Task: estimate the r²SCAN+U result for manganous carbonate in R32.
Answer: computed bandgap 4.5 eV

Task: estimate the DFT-HSE06 result for LaCO in C2/m.
Answer: computed bandgap 4.4 eV

Q: What does DFT-HSE06 give for the silver zinc telluride Ag2ZnTe2 in P42/nmc?
A: The computed bandgap is 0.3 eV.

Task: estimate the DFT-HSE06 result for PtSBr in C2/m.
Answer: computed bandgap 2.1 eV

Q: What does DFT-HSE06 give for the lead magnesium fluoride Pb2MgF6 in P3m1?
A: The computed bandgap is 6.2 eV.

Task: estimate the DFT-HSE06 result for the cesium indium aluminum hydride Cs2InAlH6 in C2/m.
Answer: computed bandgap 1.5 eV

Task: estimate the DFT-PBE result for Li3Sn intermetallic in P63/mmc.
Answer: computed bandgap 0.0 eV

Q: What does DFT-r2SCAN give for the calcium iron phosphide CaFe2P4 in I4/mmm?
A: The computed bandgap is 0.0 eV.

Q: What does DFT-HSE06 give for AgNbCl6 in R3?
A: The computed bandgap is 2.6 eV.

Q: What does r²SCAN+D4 give for As2Te2Se in R3m?
A: The computed bandgap is 0.4 eV.
As measured, As2Te2Se (amorphous) has an optical gap of 0.89 eV (optical absorption edge).

Task: estimate the DFT-HSE06 result for PbHfSe3 in P21/m.
Answer: computed bandgap 1.1 eV

Q: What does r²SCAN+D4 give for TiNb2Br7 in I4/mmm?
A: The computed bandgap is 0.2 eV.

Task: estimate the DFT-HSE06 result for the europium titanium niobium nitride EuTiNb2N4 in P-3m1.
Answer: computed bandgap 0.0 eV

Q: What does r²SCAN+U give for manganic fluoride in C2/c?
A: The computed bandgap is 0.7 eV.

Task: estimate the DFT-r2SCAN result for Ir2CuBe3 intermetallic in P-3m1 (no spin).
Answer: computed bandgap 0.0 eV

Task: estimate the DFT-HSE06 result for CsK2Au3As2 in R-3m.
Answer: computed bandgap 1.6 eV

Q: What does DFT-HSE06 give for Cs2P3 in R-3c?
A: The computed bandgap is 1.7 eV.

Q: What does r²SCAN0 give for cubic elpasolite YKCs2F6?
A: The computed bandgap is 10.1 eV.

Task: estimate the r²SCAN+rVV10 result for AgCs2I2Cl4 in I4/mmm.
Answer: computed bandgap 0.3 eV

Q: What does GW (G0W0 from r²SCAN) give for stishovite (SiO2) in P42/mnm?
A: The computed bandgap is 9.1 eV.
As measured, it has an optical gap of 8.75 eV (single crystal, 290 K, optical absorption threshold).

Task: estimate the DFT-r2SCAN result for FeO2H2F in Cc.
Answer: computed bandgap 1.8 eV

Q: What does DD-RSH-CAM with spin-orbit coupling give for Sr3PBr3 in Pm-3m?
A: The computed bandgap is 3.0 eV.

Q: What does HSEsol give for Cs2HfF6 in P-62m?
A: The computed bandgap is 8.6 eV.

Q: What does DFT-r2SCAN give for NiSr2O2Cl2 in I4/mmm?
A: The computed bandgap is 1.3 eV.

Task: estimate the DFT-HSE06 result for alpha-RbN3 in I4/mcm.
Answer: computed bandgap 5.5 eV

Task: estimate the DFT-HSE06 result for K2HgPb in Cmcm.
Answer: computed bandgap 0.2 eV

Task: estimate the DD-r²SCANH with spin-orbit coupling result for RbAsF6 in R-3m.
Answer: computed bandgap 12.5 eV

Task: estimate the DFT-r2SCAN result for Rh2O3 in R-3c (no spin).
Answer: computed bandgap 1.0 eV
In the lab, Rh2O3 (Rh2O3-I, corundum, R-3c) shows an optical gap of 1.22 eV (indirect, weak transition near 830 nm, reflectance).

Q: What does r²SCAN+U give for VNiSiO5 in Cc?
A: The computed bandgap is 1.2 eV.

Q: What does HSE06 with spin-orbit coupling give for La2SeS2 in Pnma?
A: The computed bandgap is 1.6 eV.

Q: What does DD-r²SCANH give for hydrophilite (calcium dichloride)?
A: The computed bandgap is 9.1 eV.
In experiments on CaCl2 (Pnnm), the band gap is 10.5 eV (single crystal, XPS and quantum yield).

Task: estimate the DFT-HSE06 result for the sodium copper fluoride NaCuF4 in C2/m.
Answer: computed bandgap 3.9 eV